First-principles data

When fluorite-type SrCl₂ (-0.8% axial strain in the [110] direction) is calculated with r2SCAN+D3(BJ) (remark: without LO-TO splitting), the highest optical phonon frequency at Γ is 190 cm⁻¹.
We ran HSE06 on Ga₄In₃P₆As (R3m, No. 160) (+3% biaxial strain in (0001), no Poisson relaxation) (remark: without LO-TO splitting) and found that its highest optical phonon frequency at Γ is 369 cm⁻¹.
When CoMoN2 (P63/mmc) (on the lattice of CdMoN2) is calculated with SevenNet-0 (machine-learned potential) (remark: without LO-TO splitting), the highest optical phonon frequency at Γ is 585 cm⁻¹.
We ran r2SCAN on Ni₂Mo (Cmcm, No. 63) (lattice fixed to that of MoRh₂) (remark: without LO-TO splitting) and found that its highest optical phonon frequency at Γ is 198 cm⁻¹.
We ran PBEsol on CuLaP (P6₃/mmc, No. 194) (remark: without LO-TO splitting) and found that its highest optical phonon frequency at Γ is 319 cm⁻¹.
When PdNb₂ (I4/mcm, No. 140) ((001) biaxial strain, ε = -0.8%) is calculated with MACE-MPA-0 (machine-learned potential) (remark: without LO-TO splitting), the highest optical phonon frequency at Γ is 254 cm⁻¹.
When ordered InP₀.₄As₀.₆ (Cm, No. 8) is calculated with GFN1-xTB (tight binding) (remark: without LO-TO splitting), the highest optical phonon frequency at Γ is 337 cm⁻¹.
When Al₂Cu₂NiRhNb₂ (P-4m2, No. 115) is calculated with PET-OMat-S (machine-learned potential) (remark: without LO-TO splitting), the highest optical phonon frequency at Γ is 300 cm⁻¹.
We ran PET-OMat-S (machine-learned potential) on TiIrPtAu (Pmmm) (remark: without LO-TO splitting) and found that its highest optical phonon frequency at Γ is 189 cm⁻¹.
When AlIn₃Sb₃As (Pmm2, No. 25) is calculated with PET-OMat-S (machine-learned potential) (remark: without LO-TO splitting), the highest optical phonon frequency at Γ is 299 cm⁻¹.
When TlPN2 (Fd-3m) (on the lattice of CsPN2) is calculated with PBEsol (remark: without LO-TO splitting), the highest optical phonon frequency at Γ is 1189 cm⁻¹.
We ran PET-OMAD-S (machine-learned potential) on AlCuIr₂ (P4/mmm, No. 123) (remark: without LO-TO splitting) and found that its highest optical phonon frequency at Γ is 317 cm⁻¹.
When Ga₆InP₇ (R3m, No. 160) ((0001) biaxial strain, ε = +2%) is calculated with HSE06 (remark: without LO-TO splitting), the highest optical phonon frequency at Γ is 390 cm⁻¹.
We ran PET-MAD-S 1.6 (machine-learned potential) on PbO₂ (I4₁/amd, No. 141) ((100) biaxial strain, ε = +3%) (remark: without LO-TO splitting) and found that its highest optical phonon frequency at Γ is 654 cm⁻¹. In the lab, unstrained PbO2 (P42/mnm) shows a highest zone-centre phonon of 653 cm⁻¹ (Raman).
When In₂CaO₄ (Fd-3m, No. 227) ((001) biaxial strain, ε = -1.2%) is calculated with HSE06 (remark: without LO-TO splitting), the highest optical phonon frequency at Γ is 610 cm⁻¹.
When ZnMnLa₆N₂ (I4/mmm, No. 139) ((110) biaxial strain, ε = -1.2%) is calculated with r2SCAN (remark: doubtful; without LO-TO splitting), the highest optical phonon frequency at Γ is 370 cm⁻¹.